DFT results

cubic Laves phase ScAl₂ / revPBE / volume: 18.5 Å³ per atom
LaAu₂Ge₂ (I4/mmm, no. 139) / HSE06 / volume: 20.9 Å³ per atom
chalcopyrite-type zinc silicon phosphide / LAK / volume: 19.4 Å³ per atom
TlAgSe₂ (P3̄1m, no. 162) / revPBE+D3 (remark: D3 may have made this false) / volume: 28.0 Å³ per atom; vs experimental value: volume = 28.01 Å³/atom (diffraction)
CoP₂ (cobalt diphosphide) (P2₁/c, no. 14) / r2SCAN / volume: 12.9 Å³ per atom
beta-NaFeO2-type lithium indium sulfide / r2SCAN+D4 / volume: 22.6 Å³ per atom; vs experimental value: volume = 22.43 Å³/atom (diffraction)
β-SrCN2 (R-3m) / vdW-DF3-opt2 / volume: 16.9 Å³ per atom; vs experimental value: volume = 17.12 Å³/atom (293 K, diffraction)
spinel cadmium chromite / RPBE / volume: 12.0 Å³ per atom; vs experimental value: volume = 11.34 Å³/atom (diffraction)
PbO-type iron(II) telluride / r2SCANh / volume: 27.5 Å³ per atom; vs experimental value: FeTe (P63/mmc): volume = 17.67 Å³/atom (diffraction)
AlB2-type lutetium diboride / HSE06 / volume: 11.2 Å³ per atom; vs experimental value: volume = 11.26 Å³/atom (diffraction)
β-lithium aluminide / revPBE+D3 / volume: 14.7 Å³ per atom
Tl (thallium metal) (P6₃/mmc, no. 194) / r2SCANh / volume: 29.8 Å³ per atom; vs experimental value: volume = 28.57 Å³/atom (297 K, diffraction)
CsDyZnTe₃ (Cmcm, no. 63) / HSE06+D3 / volume: 33.5 Å³ per atom; vs experimental value: volume = 35.46 Å³/atom (153 K, diffraction)
D03 Fe3Ga (Fm-3m) / HSE06 / volume: 12.9 Å³ per atom; vs experimental value: Fe3Ga (Pm-3m): volume = 12.67 Å³/atom (diffraction)
olivine-type cadmium orthogermanate (Pnma, no. 62) / HSEsol / volume: 13.4 Å³ per atom; vs experimental value: volume = 13.54 Å³/atom (diffraction)
NiB (nickel monoboride) (Cmcm, no. 63) / r2SCAN+D3 / volume: 7.8 Å³ per atom; vs experimental value: volume = 8.02 Å³/atom (diffraction)
TiS₃ (titanium trisulfide) (P2₁/m, no. 11) / SCAN / volume: 19.1 Å³ per atom; vs experimental value: volume = 18.12 Å³/atom (293 K, diffraction)
B2 HfRh / PET-MAD (a learned potential that was trained on r2SCAN), at its own relaxed structure and not DFT's / volume: 17.4 Å³ per atom; vs experimental value: volume = 16.80 Å³/atom (diffraction)
Mn3Ta2O8 (I41/a) / r2SCAN+D3 (remark: D3 may have made this false) / volume: 11.8 Å³ per atom; vs experimental value: volume = 11.81 Å³/atom (100 K, diffraction)
double perovskite lanthanum magnesium titanate / r2SCAN+D4 / volume: 12.1 Å³ per atom; vs experimental value: volume = 12.10 Å³/atom (diffraction)
rock-salt TiN (Fm-3m) / AM05 / volume: 9.2 Å³ per atom; vs experimental value: volume = 9.49 Å³/atom (diffraction)
wurtzite-stannite copper zinc silicon sulfide / vdW-DF2 / volume: 20.0 Å³ per atom; vs experimental value: volume = 18.26 Å³/atom (296 K, diffraction)
Li2PbGeS4 (I-42m) / B3LYP / volume: 22.1 Å³ per atom
YAl2 (Fd-3m) / HSEsol / volume: 19.9 Å³ per atom